Computed values

Within r2SCAN0, wurtz-kesterite Li<sub>2</sub>CoSnS<sub>4</sub> is found to have a calculated largest energy gap near the Fermi level of 4.101 eV, a calculated electronic gap between occupied and empty levels of 4.101 eV and a largest local magnetic moment (spin contribution) of 2.651 μB. As measured, it has a band gap of 2.42 eV (monoclinic).
ordered Sr<sub>0.5</sub>Ca<sub>0.5</sub>O (#123) was studied in M06-2X, where its calculated largest energy gap near the Fermi level equals 7.726 eV and its calculated electronic gap between occupied and empty levels equals 7.726 eV.
GaAlPAs (#156) was studied in hybrid DFT (HSE06), where its calculated largest energy gap near the Fermi level equals 1.967 eV and its calculated electronic gap between occupied and empty levels equals 1.967 eV.
Within GW (G0W0 from r2SCAN), S substituting for Se (next to 1 Cu and 2 In) in CuIn4AlSe8 (P-42m) (1 in 16) is found to have a calculated largest energy gap near the Fermi level of 0.839 eV and a calculated electronic gap between occupied and empty levels of 0.839 eV.
A neutral In-on-P antisite (next to 1 Ga and 3 In) in In2Ga2P3Sb (P1) (32-atom cell) was studied in r2SCAN+D3(BJ), where its calculated largest energy gap near the Fermi level equals 0.298 eV and its calculated electronic gap between occupied and empty levels equals 0.000 eV.
Within SCAN+rVV10, a neutral native Cl interstitial (Cl<sub>i</sub>) in LiBaInCl<sub>6</sub> (#149) (27-atom host supercell) is found to have a calculated largest energy gap near the Fermi level of 2.120 eV and a calculated electronic gap between occupied and empty levels of 1.377 eV.
CdMnBr<sub>4</sub> (#166) was studied in BEEF-vdW, where its calculated largest energy gap near the Fermi level equals 1.941 eV and its calculated electronic gap between occupied and empty levels equals 1.941 eV.
In substituting for Ga in chalcopyrite CuGaS2 (I-42d) (1 in 8) was studied in B3LYP, where its calculated largest energy gap near the Fermi level equals 2.291 eV and its calculated electronic gap between occupied and empty levels equals 2.291 eV. Measurements on undoped CuGaS2 (I-42d) find a band gap of 2.33 eV.
A neutral Li antisite on the Ti site (LiTi) in LiCu<sub>3</sub>TiTe<sub>4</sub> (#215) (36-atom host supercell) was studied in DFT (PBEsol), where its calculated largest energy gap near the Fermi level equals 0.849 eV and its calculated electronic gap between occupied and empty levels equals 0.000 eV. Measurements on undoped LiCu3TiTe4 (P-43m) find a band gap of 1.34 eV (powder, diffuse reflectance).
Neutral Rb_Au in monoclinic Au2K3RbP2 (Pm, #6) (simulation box of 32 atoms) was studied in hybrid DFT (HSE06), where its calculated largest energy gap near the Fermi level equals 1.252 eV and its calculated electronic gap between occupied and empty levels equals 1.252 eV.
Within DFT (LDA), Cs2LiBiCl6 (Fm-3m) is found to have a calculated largest energy gap near the Fermi level of 3.423 eV and a calculated electronic gap between occupied and empty levels of 3.423 eV.
Within HSE03, a neutral Te vacancy (VTe) (site 2 of 5) in Hg<sub>2</sub>Zn<sub>4</sub>SeTe<sub>5</sub> (#156) (48-atom host supercell) is found to have a calculated largest energy gap near the Fermi level of 0.658 eV and a calculated electronic gap between occupied and empty levels of 0.658 eV.
Within DFT (r2SCAN), a neutral Cd vacancy (VCd) (site 4 of 6) in Cd<sub>6</sub>Zn<sub>2</sub>SSe<sub>7</sub> (#156) (48-atom host supercell) (remark: doubtful) is found to have a calculated largest energy gap near the Fermi level of 1.011 eV.
Within r2SCAN0+SOC, a neutral Be interstitial in Be2CdZn2Se5 (R3m) (40-atom cell) (remark: doubtful) is found to have a calculated largest energy gap near the Fermi level of 1.832 eV.
Li substituting for Ge (LiGe) in alpha-quartz germanium dioxide (1 of 9 replaced) was studied in DD-r2SCANH (remark: doubtful), where its calculated largest energy gap near the Fermi level equals 4.048 eV. Experiment gives undoped GeO2 (hexagonal, quartz type, P3121) a band gap of 6.6 eV.
Hf substituting for Sb in BaSb2B2O7 (R32) (1 in 8) was studied in hybrid DFT (HSE06) (remark: doubtful), where its calculated largest energy gap near the Fermi level equals 3.173 eV, its M<sub>tot</sub> per cell equals 0.500 μB and its largest local magnetic moment (spin contribution) equals 0.036 μB.
Bi substituting for Te in Zn3GeTe2F6 (C2) (25% Bi) was studied in hybrid DFT (HSE06), where its calculated largest energy gap near the Fermi level equals 1.589 eV and its calculated electronic gap between occupied and empty levels equals 0.000 eV.
Within GW (G0W0 from r2SCAN), chalcopyrite magnesium germanium phosphide is found to have a calculated largest energy gap near the Fermi level of 1.945 eV and a calculated electronic gap between occupied and empty levels of 1.945 eV. When MgGeP2 (sphalerite, F-43m) is measured, the band gap is 2.0 eV.
orthorhombic copper germanate was studied in optB88-vdW (remark: not the ground state; doubtful), where its calculated largest energy gap near the Fermi level equals 0.503 eV. Experimentally, it has a band gap of 3.5 eV (orthorhombic chain germanate, optical absorption).
Within mBJ, 24R-SiC (R3m) is found to have a calculated largest energy gap near the Fermi level of 2.682 eV and a calculated electronic gap between occupied and empty levels of 2.682 eV. Measurements on it find a band gap of 2.73 eV (24-layer polytype, the lowest indirect exciton gap, at an unstated temperature).
As substituting for S (AsS) in Rb<sub>2</sub>NiS<sub>2</sub> (#71) (25% As-doped) was studied in SCAN, where its calculated largest energy gap near the Fermi level equals 0.502 eV and its calculated electronic gap between occupied and empty levels equals 0.502 eV.
Bi substituting for Mn in thortveitite-type Mn2P2O7 (C2/m) (1 in 8) was studied in DSH (remark: not the ground state), where its calculated largest energy gap near the Fermi level equals 3.120 eV, its calculated electronic gap between occupied and empty levels equals 3.120 eV, its M<sub>tot</sub> per cell equals 36 μB and its largest local magnetic moment (spin contribution) equals 4.577 μB.
β′-molybdenum trioxide was studied in RS-DDH, where its calculated largest energy gap near the Fermi level equals 3.083 eV and its calculated electronic gap between occupied and empty levels equals 3.083 eV. Experimentally, MoO3 (orthorhombic alpha-MoO3, Pnma) has a band gap of 3.2 eV.
A freestanding sheet of SnNaBr3 was studied in r2SCAN+D3(BJ)+SOC, where its calculated largest energy gap near the Fermi level equals 2.604 eV and its calculated electronic gap between occupied and empty levels equals 2.604 eV.